First-principles data

Crystal	Symmetry	System	Method	Theoretical bandgap energy [eV]	measured
Pb2TeBr2	#166	-	rev-vdW-DF2	1.6	-
CdSbS2Cl	Pnma	-	HSE06	2.4	-
Li2MgTi3O8	#166	-	HSE06	4.1	-
LaRhH6	#166	-	HSE06	2.7	-
K4PbO3	#2	-	PBEsol	2.3	-
SrNiRhSi2	#119	-	r²SCAN	0.0	-
Ag5(PO4)Se	#129	-	GW (G0W0 from r2SCAN)	1.5	-
Nb2OsB2	#128	-	r²SCAN	0.0	-
KLuHgF6	#44	-	HSE06	5.0	-
Gd5O4(SeO3)2Br3	#12	-	r2SCAN+rVV10	4.0	-
MgAl2S4 (magnesium thioaluminate)	#112	-	r²SCAN	4.1	MgAl2S4 (Pnma): band gap = 4.33 eV (single crystal, 13 K, optical absorption)
Ca(BH4)2 (calcium tetrahydroborate)	#152	-	DD-r2SCANH	10.6	-
LiPbF3	#186	-	r2SCAN+rVV10	5.4	-
CaNH (calcium imide)	#62	-	HSE06	3.4	-
Ag4MoO4	#216	-	TASK	2.9	-
Y2SbS3I3	#11	-	HSE06	2.3	-
CaMg(TeO3)2	P3m1	-	PBE	3.9	-
Rb2AgTaTe4	#70	-	HSE06	2.1	-
WHg2P2S2	#156	-	HSE06	0.3	-
CsSiI3	#160	-	r²SCAN	0.7	-
NaCd2GaTe4	#119	-	HSEsol	0.0	-
Eu2H2ICl	P4mm	-	r²SCAN	0.8	-
Rb2Ni3O4	R-3m	-	r²SCAN	1.2	-
Rb2ScInCl6	#225	-	HSE06	3.3	-
Li2BeO2	#14	-	HSE06	7.6	-
CrVBO7	#1	non-spin-polarized	r2SCAN+U	2.8	-
Sr2NiH2O2	#69	-	r²SCAN	0.7	-
Ca6NiCdSn	#71	-	r²SCAN	0.0	-
TlInS2 (thallium indium sulfide)	#166	-	HSE06	1.3	TlInS2 (C2/c): band gap = 2.2 eV (indirect)
Cs2CaI2Cl2	#139	-	HSE06	5.4	-
RbSnBr3 (rubidium tin tribromide)	#161	-	DD-RSH-CAM with spin-orbit coupling	3.2	-
Li2GeO3 (lithium metagermanate)	#36	-	DD-r2SCANH with spin-orbit coupling	7.8	optical gap = 6.0 eV